Calculated properties

Task: estimate the r2SCAN meta-GGA result for a (110)-cut slab of ScTiCo2 (about 8 Å thick, with Y for the outermost Sc) (remark: doubtful).
Answer: net moment 0.15 μB per atom

Q: What does DFT-LDA give for the (010) surface of Fe3B (Pnma) (9.8 Å film)?
A: The net moment is 1.38 μB per atom.

Q: What does r2SCAN meta-GGA give for the NiGaO3 (1 0 0) surface (R-3) (8.2 Å film)?
A: The net moment is 0.20 μB per atom.

Q: What does vdW-DF2 give for TiMn2Sb (Fm-3m)?
A: The net moment is 0.23 μB per atom.

Q: What does PBEsol+SOC give for the (0 0 1) face of manganese monoboride (MnB) (Cmcm) (8.8 Å film)?
A: The net moment is 1.01 μB per atom.

Q: What does r2SCAN meta-GGA give for the EuNiSi2 (0 0 1) surface (Cmcm) (8.0 Å film) (remark: not the ground state)?
A: The net moment is 1.75 μB per atom.

Q: What does DFT (PBEsol) give for the Ti2MnFe (1 1 0) surface (P4/mmm) (4.1 Å film)?
A: The net moment is 0.50 μB per atom.

Q: What does rMS-RPBEl give for MnVCo4Sn6 (Immm)?
A: The net moment is 0.64 μB per atom.

Task: estimate the DFT (PBEsol) result for the RbMgMnCl6 (1 0 0) surface (C2) (13.0 Å film).
Answer: net moment 0.44 μB per atom

Task: estimate the r2SCAN meta-GGA result for the Gd3CuO6 (1 1 0) surface (P-1) (11.8 Å film).
Answer: net moment 2.10 μB per atom

Q: What does HSE06 hybrid DFT give for CoPt3 (R-3m)?
A: The net moment is 0.73 μB per atom.
When Co0.25Pt0.75 (Pm-3m) is measured, the saturation moment per atom is 0.61 μB.

Task: estimate the HSE06 hybrid DFT result for the (100) surface of SrCuNiF6 (C2) (8.1 Å film).
Answer: net moment 0.33 μB per atom